Simulation summary

At the r2SCAN+rVV10 level, Sn2MoO7 (P21/c) shows a volume of 12 Å³/atom.
In the lab, FeO(OH) (Pmn21) shows a volume of 8.19 Å³/atom (diffraction). At the r2SCAN+U+rVV10 level, epsilon-FeO(OH) (Pmn21) shows a volume of 8 Å³/atom.
At the r2SCAN level, Lu2RuO6 (I4/mmm, #139) shows a volume of 12 Å³/atom.
According to r2SCAN+U+rVV10, CuZn9O10 (Cm) has a volume of 12 Å³/atom.
According to r2SCAN, YRhWO6 (P21/c, #14) has a volume of 12 Å³/atom.
At the r2SCAN level, NiInGe (Cmce, #64) shows a volume of 17 Å³/atom.
At the r2SCAN+rVV10 level, NiAgZnBi2 (P1) shows a volume of 23 Å³/atom.
According to r2SCAN+rVV10, PtSb2S4 (Pnma, #62) has a volume of 23 Å³/atom.